{"compound": "Ga3Ag2", "space_group": "P-3m1", "method": "r2SCAN", "ΔH_f [eV/atom]": 0.12}
{"compound": "shandite-type Sn2Ni3S2", "method": "PBEsol", "ΔH_f [eV/atom]": -0.46}
{"compound": "ordered AgAl0.5Ga0.5Te2", "space_group": "I-4", "method": "PET-OMAD-S (machine-learned potential)", "ΔH_f [eV/atom]": -0.25}
{"compound": "TaWCSi", "space_group": "P3m1", "method": "PBEsol", "ΔH_f [eV/atom]": -0.21}
{"compound": "Sn3Au", "space_group": "Pm-3m", "method": "PET-OMAD-S (machine-learned potential)", "ΔH_f [eV/atom]": 0.02}
{"compound": "Ti3SiRu4", "space_group": "Im-3m", "method": "PBEsol", "ΔH_f [eV/atom]": -0.82}
{"compound": "ordered In0.25Ga0.5Al0.25As", "space_group": "I-42m", "method": "PET-OMat-S (machine-learned potential)", "ΔH_f [eV/atom]": -0.33}
{"compound": "B2 AgSc", "observed": "formation enthalpy = -52.5 kJ/mol", "method": "r2SCAN", "ΔH_f [eV/atom]": -0.29}
{"compound": "NbRu2Ta", "space_group": "Fm-3m", "method": "LDA", "ΔH_f [eV/atom]": -0.19}
{"compound": "Rb6TeSe2", "space_group": "Immm", "method": "LDA", "remark": "doubtful: it includes the strain energy of another functional's geometry", "ΔH_f [eV/atom]": -1.06}
{"compound": "Mo2TiTa", "space_group": "P2/m", "method": "r2SCAN", "ΔH_f [eV/atom]": -0.08}
{"compound": "InNaF2", "space_group": "R-3m", "method": "PBEsol", "ΔH_f [eV/atom]": -2.12}
{"compound": "B2 ScPt", "space_group": "Pm-3m", "observed": "formation enthalpy = -209.6 kJ/mol, or -1.086 eV/atom", "method": "r2SCAN", "ΔH_f [eV/atom]": -1.32}
{"compound": "Ga2CoRu", "space_group": "P4/mmm", "method": "PBE", "ΔH_f [eV/atom]": -0.27}
{"compound": "ordered Sc0.5Al0.5N", "space_group": "P4/nmm", "method": "PBE", "remark": "doubtful: it includes the strain energy of another functional's geometry", "ΔH_f [eV/atom]": -1.45}
{"compound": "HfWRuC", "space_group": "P-6m2", "method": "PET-MAD-S 1.6 (machine-learned potential)", "ΔH_f [eV/atom]": -0.30}
{"compound": "GaInBP3", "space_group": "Imm2", "method": "r2SCAN", "ΔH_f [eV/atom]": -0.16}
{"compound": "AlInSi", "space_group": "F-43m", "method": "PBEsol", "ΔH_f [eV/atom]": 0.27}
{"compound": "Ta2ZrC3", "space_group": "P-3m1", "method": "PET-OMat-S (machine-learned potential)", "ΔH_f [eV/atom]": -0.77}
{"compound": "Mg2CaC3N6", "space_group": "C2/m", "method": "PBEsol", "ΔH_f [eV/atom]": -0.77}
{"compound": "ordered Ta0.5Nb0.5Mo", "space_group": "Fm-3m", "method": "PBEsol", "ΔH_f [eV/atom]": -0.16}
{"compound": "B3P2N", "space_group": "Imm2", "method": "PBEsol", "ΔH_f [eV/atom]": -0.43}
{"compound": "ordered Ge0.5Sn0.5S0.5Se0.5", "space_group": "R3m", "method": "PET-OMAD-S (machine-learned potential)", "ΔH_f [eV/atom]": -0.35}
{"compound": "SnCdS2", "space_group": "P-6m2", "method": "PET-MAD-S 1.6 (machine-learned potential)", "ΔH_f [eV/atom]": -0.47}